Calculated properties

Cs2GeI6 (space group #225) / HSE06+D3(BJ) / calculated band gap 0.00 eV
ordered In0.5GaAl1.5PN2 (space group #8) / SCAN / calculated band gap 0.21 eV
(110) Ba2S3 surface (space group #109), 8.3 Å film / optB88-vdW / calculated band gap 2.02 eV
Y2CaSe4 (space group #227) / PBE0@PBE / calculated band gap 3.85 eV
YTiGe (space group #129) / DFT (PBE) / calculated band gap 0.00 eV
LaBi2 (space group Cmce) / r2SCAN meta-GGA / calculated band gap 0.00 eV
(11-20) 2H-LiNbS2 surface, 8.3 Å film / DFT (PBE) (remark: doubtful: the gap is so narrow that the bands may be crossed or inverted) / calculated band gap 0.07 eV
MgSn2PbO4 (space group #107) / HSE06@PBE / calculated band gap 2.48 eV
ordered Hf0.5Ti0.5O2 (space group #13) / GW (G₀W₀@PBE) / calculated band gap 4.51 eV; vs experiment: Hf0.5Ti0.5O2 (orthorhombic, Pbcn): optical gap = 3.42 eV (film, annealed, indirect allowed transition, XPS Hf:Ti 0.38:0.62, optical absorption)
orthorhombic PdS2, 2D sheet, 3 layers / DFT-LDA / calculated band gap 0.36 eV; vs experiment: bulk PdS2 (Pbca): band gap = 0.7 eV
MgBiSbO6 (space group #102) / HSE03 / calculated band gap 1.52 eV
(10-10) Sc2InN3 surface (space group #164), 8.4 Å film / DFT (PBEsol) / calculated band gap 0.27 eV
ordered ZnGe0.5Sn0.5N2 (space group #7) / HSE06 hybrid DFT / calculated band gap 1.90 eV
beta-PtI2 (space group P21/c) / DFT-LDA / calculated band gap 0.94 eV
MoReS4 (space group #6), 2D sheet, 2 layers / DFT-LDA / calculated band gap 0.00 eV
W5Mo2 (space group Fmmm), (100) surface, 6.3 Å film / DFT (PBEsol) / calculated band gap 0.00 eV
MnFeNi2 (space group #47) / DFT-LDA (remark: not the ground state) / calculated band gap 0.00 eV
Pb3SSeTe (space group #107) / DFT (PBE) / calculated band gap 0.33 eV
Sb2S3 (space group #62), 2D sheet, 1 layer / DFT (PBE) / calculated band gap 1.17 eV; vs experiment: bulk Sb2S3 (Pnma): band gap = 1.7 eV (0 K)
SnSi7GeC7 (space group #160) / DFT-LDA / calculated band gap 0.00 eV
cubic CsSnBr3 (space group Pm-3m) / HSE06@PBE / calculated band gap 0.88 eV
α-PbO (space group P4/nmm), sheet, 4 layers / HSE06@PBE / calculated band gap 2.33 eV; vs experiment: bulk PbO (α, P4/nmm): band gap = 1.96 eV (direct)
ordered ZrSe1.5S0.5 (space group #8), 2D sheet, 1 layer / PBE+D3(BJ) / calculated band gap 0.42 eV
alpha-GeS / PBEsol+SOC / calculated band gap 0.98 eV; vs experiment: band gap = 1.8 eV (300 K)
zircon (ZrSiO4), (110) slab, 9.3 Å film / HSE06@PBE / calculated band gap 6.53 eV; vs experiment: bulk ZrSiO4 (I41/amd): band gap = 7.1 eV (estimate from synchrotron-excited luminescence spectra)
MoAsBr (space group #160) / HSE06@PBE / calculated band gap 0.90 eV
(001) rutile SnO2 surface (space group #136), 8.0 Å film / HSE06@PBE / calculated band gap 2.16 eV; vs experiment: bulk SnO2 (rutile, P42/mnm): band gap = 3.5 eV
(100) CsAuBr3 perovskite surface (space group #139), 15.9 Å film / HSE06@PBE / calculated band gap 1.71 eV; vs experiment: bulk CsAuBr3 (I4/mmm): band gap = 1.6 eV
Cd2Ag2AsPO8 (space group #38) / HSE06@PBE / calculated band gap 2.18 eV
K4PbI6 (space group #55) / PBE0 / calculated band gap 4.60 eV
(100) ordered Sn0.5Si0.5O2 surface (space group #113), 8.9 Å film / DFT (PBEsol) / calculated band gap 1.89 eV
ordered Sn0.2Ge0.8Se0.2Te0.8 (space group #160) / TPSS / calculated band gap 0.48 eV